First-principles data

Q: What does MACE-MPA-0 (machine-learned potential) give for AgAl5 (P2/m)?
A: The G_VRH is 21.89 GPa, the VRH-averaged elastic modulus E is 60.29 GPa, the Poisson's ratio (Voigt–Reuss–Hill average) is 0.377, the longitudinal sound velocity vl (polycrystalline) is 5.234 km/s, the transverse sound velocity vt of the polycrystalline aggregate is 2.326 km/s and the θD^el is 306.3 K.

Q: What does PET-OMat-S (machine-learned potential) give for α-Sn ([111] axis strained uniaxially by +2%)?
A: The volume is 37.3 Å³ per atom.
In experiments on unstrained Sn (Fd-3m), the volume is 34.19 Å³/atom (diffraction).

Q: What does DFT-PBE give for PbSc3Se4 (Pm-3m, #221)?
A: The formation enthalpy is -1.17 eV/atom.

Q: What does DFT-PBEsol give for Bi2Sr2Ca (P-3m1, #164) (remark: without LO-TO splitting)?
A: The ω_max(Γ) is 134 cm^-1.

Task: estimate the DFT-PBEsol result for CdAs2 (I4122, #98) (-2.4% isotropic strain within the (001) plane).
Answer: cell parameter a 7.766 Å, unit-cell edge length c 4.776 Å, ρ 6.047 g cm⁻³, nearest-neighbor distance averaged over all atoms 2.528 Å, shortest As–neighbor distance in the first coordination shell 2.454 Å and maximum first-shell As–neighbour separation r_max 2.675 Å
In experiments on unstrained CdAs2 (tetragonal, I4122), a = 7.95, c = 4.68 Å and the density is 5.64 g/cm³.

Task: estimate the PET-OMAD-S (machine-learned potential) result for In2NP (R3m, #160).
Answer: elastic stiffness c44 28.93 GPa, Poisson's ratio (Voigt–Reuss–Hill average) 0.322, Vickers hardness HV from an empirical formula 5.226 GPa, longitudinal sound velocity vl (polycrystalline) 4.829 km/s, transverse sound velocity vt of the polycrystalline aggregate 2.475 km/s and θD^el 303.2 K

Q: What does PBEsol+D3(BJ)+SOC give for wurtzite ZnTe (pressurized to 6 GPa)?
A: The hole effective mass (harmonic mean over directions) is 0.201 m_e.
Measurements on ZnTe (phase not stated) at ambient pressure find a hole mass of 0.6 m_e (300 K, zincblende and wurtzite not distinguished).

Q: What does PET-OMAD-S (machine-learned potential) give for NiSi2 (Fm-3m, #225) (+3% [001]/[110] shear strain) (remark: without LO-TO splitting)?
A: The ω_max(Γ) is 329 cm^-1.

Q: What does PET-OMAD-S (machine-learned potential) give for GaIn2Sb3 (I-4m2, #119) (remark: without LO-TO splitting)?
A: The ω_max(Γ) is 198 cm^-1.

Q: What does SevenNet-l3i5 (machine-learned potential) give for 2H-SiC (P63mc, #186)?
A: The volume is 10.5 Å³ per atom.
In the lab, it shows a volume of 10.34 Å³/atom (diffraction).

Task: estimate the DFT-PBEsol result for La4AsP3 (Pm-3m).
Answer: B0 76 GPa

Task: estimate the GFN1-xTB (tight binding) result for rutile RuO2 ((001) plane strained biaxially by +3%, remaining dimensions unchanged).
Answer: strain energy per atom 22.01 meV per atom and ⟨σ∥⟩ (tension positive) 9.830 GPa

Q: What does PBE0@PBE give for CdMgSe2 (R-3m, #166)?
A: The computed band gap is 2.08 eV.

Task: estimate the PET-OMat-S+D3(BJ) (machine-learned potential) result for delafossite AgInO2 (R-3m).
Answer: volume 15.0 Å³ per atom
Experimentally, AgInO2 (R-3m) has a volume of 14.63 Å³/atom (diffraction).

Task: estimate the rev-vdW-DF2 result for wurtzite BN.
Answer: G_VRH 384.2 GPa, VRH-averaged elastic modulus E 859.3 GPa, E − EZB 19.01 meV per atom, Poisson's ratio (Voigt–Reuss–Hill average) 0.118 and Vickers hardness HV from an empirical formula 58.02 GPa
When it is measured, the Knoop hardness is 3400 kgf/mm² (wurtzite). When BN (cubic, F-43m) is measured, the Poisson's ratio is 0.15. When BN (hexagonal, P63/mmc) is measured, the Young's modulus is 33.78 GPa (ceramic, 298 K, hot-pressed, perpendicular to pressing). When BN (zincblende, F-43m) is measured, the shear modulus is 399 GPa (single crystal, Brillouin scattering).

Q: What does DFT-PBEsol give for ZnBeS2 (P-4m2, #115) ([001] axis strained uniaxially by -1.2%)?
A: The computed band gap is 2.97 eV.

Q: What does DFT-PBEsol give for TiAgGa2 (P4/mmm)?
A: The volume is 15.6 Å³ per atom.

Q: What does DFT (LDA) give for A15 Cr3Si?
A: The near-Fermi-level density of states (DOS, window half-width ≈ 0.2 eV) is 0.664 states/eV per atom.

Task: estimate the DFT-PBEsol result for fluorite-type Ga2Au.
Answer: B0 87 GPa

Q: What does GW (G0W0 from PBE) give for AlN (+2.4% strain along [1-100], no Poisson relaxation)?
A: The computed minimum direct band gap is 5.634 eV.
In the lab, unstrained AlN (2H, P63mc) shows a band gap of 6.2 eV (300 K).

Task: estimate the optB86b-vdW result for MoB2 (P6/mmm, #191) (cell parameters taken from VB2).
Answer: computed band gap 0.00 eV
When unstrained MoB2 (hexagonal, P6/mmm) is measured, the band gap is 0 eV (metallic, no gap).

Task: estimate the DFT-PBEsol result for B3 BeTe (pressurized to 1 GPa).
Answer: computed band gap 1.79 eV
Experimentally, BeTe (F-43m) at ambient pressure has a band gap of 2.8 eV (indirect).

Q: What does PET-OMAD-S (machine-learned potential) give for MgZn3Se4 (P-43m)?
A: The B0 is 57 GPa.

Q: What does PET-MAD-S 1.6 (machine-learned potential) give for Ta2AsP (P-6m2)?
A: The elastic stiffness c44 is 161.7 GPa, the Poisson's ratio (Voigt–Reuss–Hill average) is 0.236, the longitudinal sound velocity vl (polycrystalline) is 5.087 km/s, the transverse sound velocity vt of the polycrystalline aggregate is 2.990 km/s and the θD^el is 387.5 K.